KCa7Si3O12F3 (P31c): theory against experiment

Volume
- calculated, r2SCAN: 12.82 Å³/atom
- measured: 12.95 Å³/atom (298 K, diffraction)